- CaMn2Sb2 in P-3m1: HSE ΔH_f -0.7 eV/atom
- SrThBr6 in Pmma: r2SCAN+rVV10 cell volume per atom 30 Å3/atom
- Ca2Ir3Zn14 in R-3m: r²SCAN mass per unit volume 8.64 g/cm3, signed distance to the hull of all other phases (positive above) -50 meV per atom, atomization energy per atom 2.76 eV/atom, N(E_F) 0.46 per eV per atom
- Ti2Ta3HgF2 in C2/m: the learned potential PET-MAD, at its own relaxed structure and not DFT's MLIP-relaxed volume 17.02 Å3/atom, E_f (MLIP energies, MLIP-relaxed geometries) -1.172 eV/atom, machine-learned force field energy above the hull of competing phases at MLFF-optimised geometries 89 meV per atom
- Na2V3O5 in Cm: r2SCAN+U total magnetic moment per atom 0.0 μB/atom
- Co3Ga in Fm-3m: r²SCAN total magnetic moment per atom 1.3 μB/atom
- SrHf2Se4 in Cmcm: r2SCAN+rVV10 (remark: the crystal is unstable) energy cost of selenium loss to the elemental solid 1.16 eV per Se atom
- Zr4FeNi in I422: r²SCAN ΔH_f -0.1 eV/atom
- bismuth tellurium iodide in Pnma: HSE theoretical E_g 1.7 eV [measured: BiTeI (trigonal layered ambient-pressure phase, P3m1): band gap = 0.38 eV]
- Cs4MgBi2 in R-3m: HSE theoretical E_g 0.8 eV
- Co2CrI6 in Pnnm: r2SCAN+U+rVV10 theoretical minimum direct band gap 1.12 eV
- zircon-type scandium orthovanadate: r²SCAN total magnetic moment per atom 0.0 μB/atom
- DyScS3 in R32: r²SCAN (remark: 4f moments left out) total magnetic moment per atom 0.0 μB/atom
- Ce2In in P63/mmc: r²SCAN (remark: the magnetic order is undecided) largest atomic magnetic moment 1.43 μB, saturation magnetization 0.01 T, modulus of the electron spin polarization P(E_F) 11 %, energy of the lowest non-ferromagnetic order relative to the ferromagnetic state -1 meV per magnetic atom
- Mn5Co8Al3 in R-3m: r²SCAN cell volume per atom 12 Å3/atom
- potassium metaarsenite in Ibam: DD-r2SCANH with spin-orbit coupling excess of the smallest direct bandgap over the fundamental bandgap at the DD-r2SCANH level 0.11 eV